Simulation summary

Q: What does DFT-LDA give for Sb2Se3 (space group Pnma) ((100) in-plane biaxial strain of -1%)?
A: The mean atomic volume is 25.9 A^3/atom.
Experiment gives unstrained Sb2Se3 (Pnma) a volume of 27.09 Å³/atom (diffraction).